Computed values

Task: estimate the PBE result for NiIrHf$_{4}$ in F-43m, cubic.
Answer: cell parameter a 12.17 Å

Task: estimate the LDA result for MoN (molybdenum mononitride) in P6$_{3}$/mmc, hexagonal (+1.6% uniaxial strain along [0001]).
Answer: mean atomic volume 9.8 Å³/atom
Experiment gives unstrained MoN (P63mc) a volume of 10.01 Å³/atom (diffraction).

Task: estimate the PET-OMat-S+D3(BJ) (machine-learned potential) result for I-gold(I) bromide (+2% biaxial strain in the (110) plane).
Answer: energy relative to the unstrained structure 0.858 meV atom⁻¹ and half-trace of the in-plane stress tensor (compression negative) 0.237 GPa

Q: What does PET-OMAD-S+D3(BJ) (machine-learned potential) give for Sn3Ge3N8 in P-6?
A: The K$_{0}$ is 98 GPa.